Calculations on SnFBr [C2/m, monoclinic] with r2SCAN+rVV10 yield a calculated min. direct gap of 3.124 eV.
Calculations on KLi2As [R3m] (on the lattice of KLi2P) with HSE yield a calculated band gap E_g of 0.8 eV.
With GGA-PBEsol, we obtain for Zn₂Pt₂LaMg [P-3m1, trigonal] a second-order elastic constant C33 of 137.8 GPa, a second-order elastic constant C44 of 33.44 GPa, a Poisson's ratio ν_H in the Hill approximation of 0.344, a longitudinal acoustic velocity (polycrystalline average) of 3.901 km s⁻¹, a shear sound speed (polycrystalline) of 1.905 km s⁻¹ and a Debye temperature (elastic) of 239.7 K.
With HISS, we obtain for ordered In₀.₆Al₀.₄P [I-4m2, tetragonal] ((001) in-plane biaxial strain of +2%) a calculated band gap E_g of 2.3 eV. In experiments on In0.6Al0.4P (alloy, P63mc), the band gap is 2.23 eV (nanostructure, 300 K, photoluminescence).